DFT results

## Mg₂Ca₂Se₃S (space group Amm2)
PBEsol results
mean electronic relative permittivity: 5.513
long-wavelength refractive index (mean over directions): 2.348

## GaPdZr₂ (space group P4/mmm)
SevenNet-l3i5 (machine-learned potential) results
remark: doubtful: it relaxed to a cell whose proportions differ from the given one's by over 8%
elastic constant C44: 31.31 GPa
Poisson's ratio (Hill average): 0.428
longitudinal speed of sound in a polycrystal: 4.333 km/s
transverse speed of sound in a polycrystal: 1.540 km/s
elastic Debye temperature: 195.8 K

## Mo₃Ta (space group Immm), strained +3% in shear between [010] and [001]
EAM (force field) results
remark: without LO-TO splitting
top optical phonon: 259 cm⁻¹

## TiMoSi2 (space group Pmm2)
HSE06 results
remark: doubtful: it includes the strain energy of another functional's geometry
energy of formation: -0.4 eV per atom

## Ga₂AlNa₃O₆ (space group C2/m)
HSE06 results
energy of formation: -2.1 eV per atom

## 2H-GaP, -0.75% (10-10) biaxial strain
r2SCAN+D3(BJ)-ATM results
volume: 20 Å³ per atom
experimental value: unstrained GaP (F-43m): volume 20.24 Å³/atom (diffraction)

## TiHfWO₆ (space group P312)
LDA results
density of states within about 0.2 eV of the Fermi level: 0.601 states/eV per atom
spin polarisation near the Fermi level: 21.90 %
largest spin moment on one atom: 0.702 μB

## CdLi₂SiSe₃Te (space group Cm)
optB88-vdW results
volume: 26 Å³ per atom

## AlGa₃SbAs₃ (space group Amm2)
PBEsol results
volume: 24 Å³ per atom

## Cd₄Hg₂S₃Se₃ (space group P3m1), keeping the Hg₂Zn₄S₃Se₃ lattice
GW (G₀W₀@r2SCAN) results
calculated smallest direct gap: 1.110 eV

## Al₂Ga₃TlN₆ (space group P3m1)
SevenNet-0 (machine-learned potential) results
bulk modulus: 160 GPa

## YBa₃ (space group Cmmm)
LDA results
density of states within about 0.2 eV of the Fermi level: 1.188 states/eV per atom
mean Fermi velocity: 2.578 10⁵ m/s

## Cd₂Pb₄Se₃S₃ (space group C2)
SevenNet-0 (machine-learned potential) results
remark: doubtful: the cell and its end members may not have kept one structure
energy of mixing from Pb2CdS3 and Pb2CdSe3 in the Immm structure: 5.234 meV/atom

## Al₃InN₃As (space group R3m), -0.75% (0001) biaxial strain
MACE-MPA-0 (machine-learned potential) results
volume: 14 Å³ per atom

## Zr₂S (space group P6₃/mmc), uniaxial strain ε = -0.75% along [0001]
HSEsol results
density of states within about 0.2 eV of the Fermi level: 0.300 states/eV per atom
energy relative to the unstrained cell: 0.858 meV/atom
uniaxial stress, positive in tension: -1.850 GPa

## Fe3Ga (space group Immm)
r²SCAN results
density of states within about 0.2 eV of the Fermi level: 0.480 states/eV per atom
mean Fermi velocity: 4.683 10⁵ m/s
spin polarisation near the Fermi level: -35.42 %
largest spin moment on one atom: 2.732 μB
experimental value: Fe3Ga (Fm-3m): ordered moment 2.5 μB (for Fe)